Computed values

| Compound | Space group | System | Theory | Calculated band gap [eV] | observed |
|---|---|---|---|---|---|
| AlZr2NbO8 | I-4 | -3% uniaxial strain along [001] | HSE06@PBE | 4.8 | - |
| CeB5C | P4mm | - | GGA-PBE | 0.0 | - |
| alpha-WC | - | +1.2% [1-100]/[11-20] shear strain | GGA-PBEsol | 0.0 | unstrained WC (P-6m2): band gap = 0 eV (a metal, no gap) |
| Sr3Zr2HfO9 | P4/mmm | - | GGA-PBE | 3.4 | - |
| InGa3Se3S | P3m1 | biaxially strained by -2.4% in the (0001) plane | PBE+D3 | 1.2 | - |
| CoAgCu2Al6 | P3m1 | - | r²SCAN | 0.0 | - |
| stishovite (SiO2) | P42/mnm | pressure: 8 GPa | HSE06@PBE | 7.9 | SiO2 (P42/mnm) at ambient pressure: optical gap = 8.75 eV (single crystal, 290 K, optical absorption threshold) |
| SrCaZr2O6 | P4/mmm | - | HSE06@PBE | 5.2 | - |
| SnHfO3 | R-3 | - | LDA | 2.0 | - |
| BaSrNbPbO6 | Pmmm | - | LAK | 0.0 | - |
| ZnTeO4 | P2/c | - | GGA-PBEsol | 0.4 | - |
| Sr2HfZrO6 | P4/mbm | - | HSE06@PBE | 5.6 | - |
| Fe3Co | R-3m | - | LDA | 0.0 | - |
| BaSnZr2O6 | Pmm2 | - | HSE06@PBE | 4.3 | - |
| NaAgLi2H8N4 | C2 | uniaxially strained by +2.4% along [001] | HSE06@PBE | 3.5 | - |
| Ge5Si3 | Cm | biaxially strained by -4.5% in the (001) plane, cell otherwise fixed | GFN1-xTB (tight binding) | 0.0 | - |
| MnCdC2O6 | R-3 | lattice fixed to that of MnFeC2O6 | HSE03 | 3.7 | - |
| beta-Si3N4 | P63/m | relaxed from P63 | r²SCAN | 5.0 | Si3N4 (amorphous): band gap = 5.0 eV (298 K) |
| CdIn2SiO6 | P-6m2 | lattice fixed to that of CdIn2GeO6 | r2SCAN+rVV10 | 0.0 | - |
| InGa2N3 | Cmc21 | -1.5% uniaxial strain along [100] | HSE06@PBE | 1.9 | - |
| Ca2Ge | Pnma | - | r²SCAN | 0.6 | - |
| PbCdSe2 | P3m1 | pressure: 2 GPa | LDA | 0.5 | - |
| Pb2AlNbO6 | P4/mmm | - | revTPSS | 0.9 | - |
| WZrS4 | P-6m2 | - | SCAN | 0.0 | - |
| Cs3CoBr5 | I4/mcm | - | HSE06 | 4.2 | - |
| HfZrO4 | I-4m2 | +1.5% [110]/[001] shear strain | vdW-DF-cx | 4.0 | - |
| TiAsCl | P3m1 | biaxially strained by +2% in the (0001) plane | HSE06 | 1.5 | - |
| AlB3N3As | P3m1 | - | revPBE+D3(BJ) | 0.0 | - |
| alpha-berlinite (AlPO4) | - | +3.6% [1-100]/[11-20] shear strain | optB88-vdW | 5.6 | unstrained AlPO4 (phase not stated): optical gap = 8.1 eV |
| InGaSSe | R3m | - | PBE+D3(BJ) | 0.5 | - |
| GeO2 | P42/nmc | - | optB86b-vdW | 2.1 | GeO2 (rutile, P42/mnm): band gap = 4.68 eV |
| Ga2PAs | P3m1 | +3% [11-20]/[1-100] shear strain | HSE06@PBE | 1.5 | unstrained Ga2PAs (alloy, F-43m): band gap = 2.0 eV (300 K) |